Crystal	Space group	System	Theory	Result	experiment
Hf2ZrTiSi4	Pm	+3% biaxial strain in the (001) plane	r²SCAN	lattice parameter a 5.355 angstrom; cell parameter along the b axis 3.852 angstrom; lattice constant c 6.667 angstrom; density 7.346 g/cm3; nearest-neighbor distance averaged over all atoms 2.597 angstrom; shortest center-to-vertex distance in the Ti coordination polyhedron 2.646 angstrom	-
SnCO4	I-4	-1.2% (001) biaxial strain	GW (G₀W₀@PBE)	theoretical minimum direct band gap 5.245 eV	-
InGaP2	Pmn21	-	LDA	theoretical energy band gap 0.89 eV	Ga0.5In0.5P (alloy, F-43m): band gap 1.85 eV (direct)
PdNi5	P-6m2	-	GGA-PBE	volume 11.8 Å³/atom	-
BiOF	R-3m	-2.4% biaxial strain in the (0001) plane	HSE06@PBE	theoretical minimum direct band gap 4.408 eV	unstrained BiOF (P4/nmm): band gap 3.64 eV (optical gap)
WC2	P6222	-	GGA-PBE	volume 9.0 Å³/atom	-
CsCNS	Pnma	+0.5% (001) biaxial strain	PBE+D3(BJ)	theoretical energy band gap 4.25 eV	-
CdHg2Te3	C2	+2.4% (001) biaxial strain	GGA-PBE	E_strain 2.634 meV per atom; average in-plane normal stress (+ tensile, − compressive) 0.553 GPa	-
GaBPSb	R3m	-	optB88-vdW	DOS within ~0.2 eV of EF 0.373 states/eV per atom	-
h-BN	-	at p = 2 GPa	HSE06@PBE	theoretical minimum direct band gap 4.573 eV	BN (hexagonal (layered), P63/mmc): smallest direct gap 6.42 eV (film, 300 K, photocurrent excitation spectroscopy)
Ni2Co2SiGe	P-6m2	at p = 8 GPa	r²SCAN	DOS within ~0.2 eV of EF 0.650 states/eV per atom	-
low quartz (SiO2)	-	-3% (0001) biaxial strain	GW (G₀W₀@PBE)	theoretical energy band gap 8.99 eV	unstrained SiO2 (quartz, P3121): band gap 9.0 eV (approximate)